Calculated properties

With hybrid DFT (HSE06), we obtain for GaN (R-3) an average volume per atom of 13.0 Å³/atom. Experiment gives GaN (P63mc) a volume of 11.52 Å³/atom (diffraction).

With r2SCAN+rVV10, we obtain for B<sub>2</sub>SO<sub>6</sub> (P2<sub>1</sub>/c) a formation energy per atom of -1.97 eV/atom.

Calculations on GdIn<sub>3</sub>Ga<sub>8</sub>F<sub>36</sub> (P321) with DFT (r2SCAN) yield a bulk modulus B<sub>0</sub> of 29 GPa.

With hybrid DFT (HSE06), we obtain for ternary skutterudite Rh2Ge3Se3 (R-3) a calculated E<sub>g</sub> of 0.96 eV.

Calculations on Te<sub>4</sub>O<sub>9</sub> (R-3) (scheme: MBD, parts: layers) with HSE06+MBD (on r2SCAN+D4's structures) yield a HSE06+MBD exfoliation energy of 22.4 meV/Å².

With DFT (PBEsol), we obtain for Y<sub>3</sub>Sb (P4<sub>2</sub>/n) (elements: metals) an energy cost of the most favourable interchange of two atoms of different species of 2.25 eV.

With r2SCAN+rVV10, we obtain for Fr<sub>2</sub>O (R-3m) a bulk modulus B<sub>0</sub> of 15 GPa.

Calculations on Hf31RuO64 (Cm) with hybrid DFT (HSE06) yield a calculated E<sub>g</sub> of 2.90 eV.

With DFT (r2SCAN), we obtain for BaSc<sub>35</sub>As<sub>25</sub>S<sub>10</sub> (Pmm2) a shear modulus μ of 59 GPa and an elastic modulus of 144 GPa.

Calculations on La16MnIr15O48 (P-1) with DFT (r2SCAN) yield a mass density of 9.69 g cm⁻³, a formation energy ΔE<sub>cp</sub> relative to the most competing phases of 75 meV atom⁻¹ and a cohesive energy of 6.15 eV/atom.

With hybrid DFT (HSE06), we obtain for SrSO<sub>4</sub> (I4<sub>1</sub>/amd) a calculated E<sub>g</sub> (direct) of 7.59 eV, a mass density of 3.58 g cm⁻³ and a formation energy ΔE<sub>cp</sub> relative to the most competing phases of 39 meV atom⁻¹. Measurements on SrSO4 (celestite, Pnma) find a density of 3.972 g/cm³ (299 K, X-ray).

With a search for surface states (r2SCAN), we obtain for LaAgO2 (R-3m) (face: (0 1 2), atoms: as cut) a calculated total extent of surface states into the band gap of 0.43 eV, a calculated intrusion of filled surface bands into the bulk gap of 0.43 eV and a calculated band gap narrowing due to unoccupied surface states of 0.00 eV.

With DFT (r2SCAN), we obtain for the (110) face of ReMn<sub>7</sub>Co<sub>16</sub>Si<sub>8</sub> (Fm-3m) (slab: large) a r²SCAN adsorption energy of H<sub>2</sub>O of -0.67 eV, a r²SCAN adsorption energy of NH<sub>3</sub> of -1.25 eV and a r2SCAN adsorption energy difference (H<sub>2</sub>O minus NH<sub>3</sub>) of 0.58 eV.

Calculations on the (010) face of CaLa<sub>2</sub>PdO<sub>6</sub> (P2<sub>1</sub>/c) with DFT (r2SCAN) yield a surface energy per unit area of 1.28 J m-2.

With DFT (r2SCAN), we obtain for MgPd2Sb (Fm-3m) a bulk modulus B<sub>0</sub> of 118 GPa.

Calculations on the (010) face of GaAlP<sub>2</sub> (Pmc2<sub>1</sub>) with DFT (r2SCAN) yield an ionisation energy of 5.71 eV.

With DFT (r2SCAN), we obtain for Ca<sub>3</sub>CdO<sub>4</sub> (P2/c) a shear modulus μ of 71 GPa and an elastic modulus of 179 GPa.

With r2SCAN+rVV10, we obtain for In<sub>23</sub>MoAs<sub>7</sub>Te<sub>24</sub>Se (Cm) a calculated E<sub>g</sub> of 0.00 eV.

With DFT (r2SCAN), we obtain for witherite (BaCO<sub>3</sub>) a calculated E<sub>g</sub> of 5.00 eV.

With r2SCAN+rVV10, we obtain for ScSbS3 (P21/m) a shear modulus μ of 19 GPa and an elastic modulus of 49 GPa.

Calculations on the (11-20) surface of TiS (P-6m2) with DFT (r2SCAN) yield a work function Φ of 3.63 eV.

Calculations on a C substitutional on N (C<sub>N</sub>) in GaAl<sub>3</sub>N<sub>4</sub> (Pmn2<sub>1</sub>) with the study of a defect (r2SCAN+rVV10, against HSE06's band edges, with one trapped carrier's self-interaction removed) yield a ΔH<sub>f</sub> of the defect at E<sub>F</sub> = E<sub>VBM</sub> + E<sub>g</sub>/2 in its most favorable growth limit of 2.68 eV.

With the study of a defect (r2SCAN, against HSE06's band edges), we obtain for a P_S center in tetragonal ordered ZnTe0.25Se0.25S0.5 (I-4, No. 82) a ΔH<sub>f</sub> of the defect at E<sub>F</sub> = E<sub>VBM</sub> + E<sub>g</sub>/2 in its most favorable growth limit of 0.32 eV.

Calculations on Pd<sub>4</sub>AgHg<sub>3</sub> (Cmmm) with DFT (r2SCAN) yield a magnetization M of 0.00 μB per atom.

With PBEsol (on a learned potential's structures, which DFT didn't relax again where its forces were small, with any size correction from that potential's own relaxations), we obtain for ThTiO<sub>4</sub> (I4<sub>1</sub>/a) (ion: O, by: vacancy, directions: 3) (remark: here with no correction for the supercell's size) an oxygen vacancy migration energy for three-dimensional diffusion of 0.95 eV.

Calculations on Cu3Ti-type Cu<sub>3</sub>Sn with DFT (r2SCAN) yield a shear modulus μ of 46 GPa and an elastic modulus of 122 GPa. In the lab, it shows a shear modulus of 41.69 GPa (293 K, from Young's modulus and Poisson's ratio measured in compression) and a Young's modulus of 108.3 GPa (293 K, static compression test).

Calculations on orthorhombic ordered Ac2Te0.5Se0.5S2 (Pmma, No. 51) with r2SCAN+rVV10 yield a formation energy per atom of -2.38 eV/atom.

With DFT (r2SCAN), we obtain for InNb6O5(BO3)2 (P-3m1) a shear modulus μ of 31 GPa and an elastic modulus of 81 GPa.

With DFT (r2SCAN), we obtain for Ti<sub>4</sub>Hg<sub>2</sub>InC<sub>3</sub> (R3m) a formation energy ΔE<sub>cp</sub> relative to the most competing phases of 38 meV atom⁻¹ and a total density of states (TDOS) at E<sub>F</sub> of 0.35 per eV per atom.

With r2SCANh, we obtain for Ca6SnO8 (Fm-3m) a calculated E<sub>g</sub> of 4.76 eV.

Calculations on Li<sub>2</sub>MgNi<sub>2</sub>CuAs<sub>3</sub> (Amm2) with DFT (r2SCAN) yield a magnetization M of 0.00 μB per atom.

Calculations on Sc<sub>2</sub>Mo<sub>2</sub>AlC<sub>2</sub>Cl (P6<sub>3</sub>/mmc) with DFT (PBEsol) yield a bulk modulus B<sub>0</sub> of 150 GPa.